1T-SnSe2 (P-3m1): calculated and measured properties

Electron mass: calculated: r2SCAN 0.274 m_e; TASK 0.371 m_e; LDA 0.294 m_e; r2SCAN+D3(BJ) 0.328 m_e; PBE+D3 0.281 m_e; PBEsol+D3(BJ) 0.301 m_e; r2SCAN+rVV10 0.323 m_e; HSE06+D3 0.362 m_e; MS2 0.334 m_e; rev-vdW-DF2 0.264 m_e; MS-PBEl 0.383 m_e; PBE+D3(BJ) 0.259 m_e; N12-SX 0.369 m_e | lab: 0.4 m_e (single crystal, effective mass, n-type, uncertainty 0.2); 2.9 m_e (trigonal, density-of-states)
Direct gap: calculated: GW (G₀W₀@HSE06) 2.07 eV; r2SCANh 1.72 eV; PBE 0.81 eV; HSE06 1.57 eV; GW (G₀W₀@PBEsol) 1.27 eV; r2SCAN 1.22 eV; PBEsol 0.73 eV; GW (G₀W₀@r2SCAN) 1.96 eV; mBJ 1.49 eV; GW (G₀W₀@PBE) 1.33 eV; optB86b-vdW 0.76 eV; RPBE 0.93 eV; evGW0@r2SCAN 1.99 eV; PBE0 2.11 eV | lab: 1.62 eV (smallest direct gap, CdI2 type, single crystal, 300 K, forbidden direct transitions, optical absorption edge); 1.97 eV (smallest direct gap, CdI2 type, single crystal, 77 K, allowed direct transitions, optical absorption edge)
Electronic dielectric constant: calculated: r2SCAN+rVV10 and r2SCAN 9.21; r2SCAN 9.22; HSE06 8.7; r2SCAN+rVV10 shifted to the HSE06 gap 9.38; r2SCAN+rVV10 with independent particles and r2SCAN+rVV10's gap 10.22; r2SCAN and r2SCAN+rVV10 9.21 | lab: 10.7 (in the basal plane, infrared reflectivity)
Lattice constant a: calculated: r2SCAN+D4 3.829 Å; BEEF-vdW 3.902 Å; r2SCAN 3.84 Å; r2SCAN+rVV10 3.829 Å; r2SCAN+D3 3.824 Å; r2SCAN+D3(BJ) 3.826 Å; optB86b-vdW 3.857 Å; HSE06 3.825 Å; LDA 3.801 Å; PBEsol 3.817 Å; PBE 3.871 Å; revPBE+D3 3.825 Å; PBE0 3.823 Å; rVV10 3.935 Å | lab: 3.811 Å (CdI2 type (C6)); 3.811 Å (diffraction)
Debye temperature: calculated: HSE06+D3(BJ) 225.3 K; r2SCAN+rVV10 206 K; rVV10 189.2 K; r2SCAN+D3(BJ) 205.1 K | lab: 180 K (1T, CdI2-type, powder, calorimetric, low-temperature heat capacity)
Formation energy: calculated: rVV10 -0.302 eV/atom; HSE06+D3(BJ) -0.446 eV/atom; OFR2 -0.397 eV/atom; PBEsol -0.343 eV/atom; MACE-MPA-0+D3(BJ) (machine-learned potential) -0.416 eV/atom; SCAN -0.347 eV/atom; r2SCAN -0.426 eV/atom; PBE0 -0.396 eV/atom; PBE -0.342 eV/atom; vdW-DF-cx -0.343 eV/atom; r2SCAN+rVV10, corrected for spin-orbit coupling -0.439 eV/atom; LDA -0.339 eV/atom; MS2 -0.384 eV/atom; HSE06 -0.393 eV/atom | lab: -124.7 kJ/mol, or -0.4308 eV/atom (formation enthalpy, 298 K); -120 kJ/mol, or -0.43 eV/atom (formation enthalpy, 298 K, thermochemical tables); -125 kJ/mol, or -0.432 eV/atom (formation enthalpy, 298 K)